CoZn(10-10) [P6/mmm], 7.1 Å thick film | revPBE | electronic density of states near the Fermi level (within about 0.2 eV): 0.917 states/eV per atom | spin polarization ratio near the Fermi energy: -66.37 % | highest spin moment of any atom: 1.492 Bohr magnetons
1T'-molybdenum ditelluride, 2D form, thickness 1 layer | rev-vdW-DF2 (remark: doubtful: the average over energy may be far from the value at the Fermi level itself, and can even change the other way) | electronic density of states near the Fermi level (within about 0.2 eV): 0.229 states/eV per atom
ZrTiSi4 [Amm2], neutral Ti vacancy, 30-atom cell, from the pure elements | PBEsol | E_form: 2.98 eV
MnO4V(100) [Cmmm], 9.4 Å thick film | PBEsol | surface energy per unit area: 0.86 J m⁻²
yttrium niobate(001) [P2/c], 7.9 Å thick film | PBE0@PBE | theoretical minimum direct band gap: 6.437 eV [experiment: YNbO4 (C2/c): optical gap 4.4 eV (at an unstated temperature, from Tauc plots of transmittance, on a single crystal)]
C40 niobium disilicide(0001) [P6222], 4.4 Å thick film | PBE | vacuum work function: 4.42 eV [experiment: NbSi2 (P6222): work function 4.2 eV]
In2PSb(11-20) [R3m], 6.7 Å thick film | PBEsol | ionization energy: 4.76 eV
Pb3S2Se(010) [Immm], 9.0 Å thick film | r2SCAN+rVV10 | electron affinity: 3.45 eV
Hf2ZrTiN4 [Pmm2] | PBE | lattice parameter along the a axis: 3.187 Å | b-axis lattice constant: 4.496 Å | cell length c: 6.358 Å
GeSi7 [R3], As_{Ge} center, site fraction 1/4 | PBEsol | lattice parameter along the a axis: 9.403 Å | cell length c: 5.750 Å | average bond length at the dopant site (4 nearest neighbors): 2.440 Å | lattice volume change on a per-atom basis: -0.103 %
PtSSe3Sn [Pm], 2D form, thickness 1 layer | rev-vdW-DF2 | theoretical minimum direct band gap: 1.163 eV
GeSiSn2 [P3m1], In_{Sn} center (next to 4 Ge), site fraction 1/16 | PBE (remark: doubtful: it includes the strain energy of another functional's geometry) | substitution energy: 0.12 eV
4H-SnS2 [P63mc], sheet, 1 layer | PBE+D3(BJ) | electron affinity: 5.17 eV [experiment: SnS2 (P-3m1): electron affinity 4.16 eV (single crystal, 300 K, slight surface contamination, possible band bending, XPS and IPES)]
AsIn5N4 [Imm2] | AM05 | electronic density of states near the Fermi level (within about 0.2 eV): 0.095 states/eV per atom
HfSn2SiO8 [P-1] | WC (remark: doubtful: it includes the strain energy of another functional's geometry) | mixing enthalpy with respect to R-3 Sn3SiO8 and R-3 Hf3SiO8: -6.064 meV/atom
HfN3Ti2 [P-3m1] | PBE | electronic density of states near the Fermi level (within about 0.4 eV): 0.366 states/eV per atom
GaAl4AsP4 [I-4] | PBE+D3(BJ) (remark: doubtful) | electron effective mass: 0.33 mₑ
HgP4 [P21/c], (010) surface, 10.4 Å film | PBEsol | surface energy per unit area: 0.64 J m⁻²
GePd6Si2(10-10) [P-62m], 11.3 Å thick film | optB88-vdW (remark: doubtful: it includes the strain energy of another functional's geometry) | surface energy per unit area: 1.61 J m⁻²
TaNbO5 [P21/m], (010) surface, 7.7 Å film | PBE | surface energy per unit area: 0.59 J m⁻²
Te4TiV, 2D form | PBEsol | lattice parameter along the a axis: 3.592 Å | b-axis lattice constant: 6.207 Å | vertical height h between the lowest and highest atoms: 3.533 Å
zabuyelite (lithium carbonate), (001) slab, 11.5 Å thick film | PET-OMat-S (machine-learned potential) | surface energy per unit area: 0.17 J m⁻²
titanium monosulfide, (11-20)-oriented slab, ~8 Å thick | PBE | electronic density of states near the Fermi level (within about 0.2 eV): 0.895 states/eV per atom
K2NaAlF6 [Fm-3m], neutral Al vacancy, 40-atom cell | LDA | cell spin magnetic moment: 3 Bohr magnetons | highest spin moment of any atom: 0.493 Bohr magnetons
CrN2Na [I-42d], neutral Vac_{Na} center, 32-atom supercell, elemental reference states | PET-OMat-S (machine-learned potential) | E_form: 1.39 eV
NaCuCl2 [P3m1], (11-20) surface, 6.1 Å film | r2SCAN+D3(BJ) | ionization energy: 4.79 eV
CdGeI6 [P312], sheet, 1 layer | r2SCAN+D3(BJ) | electron affinity: 5.80 eV
Ge2Se2SnTe(11-20) [P3m1], 8.3 Å thick film | PBE | ionization energy: 4.84 eV
HfSe8Zr3 [P-3m1] | HSE06@PBE (remark: doubtful: the step to a band edge, which was taken from another method's bands, may not hold here) | theoretical bandgap: 0.84 eV
CdHg2Te3 [C2] | PBE (remark: doubtful) | b-axis lattice constant: 4.833 Å
BiSi31 [P1] | PBEsol | theoretical gap between the highest occupied and lowest unoccupied levels: 0.000 eV
NaCl-type hafnium carbide(110), 6.5 Å thick film | PBE | electronic density of states near the Fermi level (within about 0.2 eV): 0.270 states/eV per atom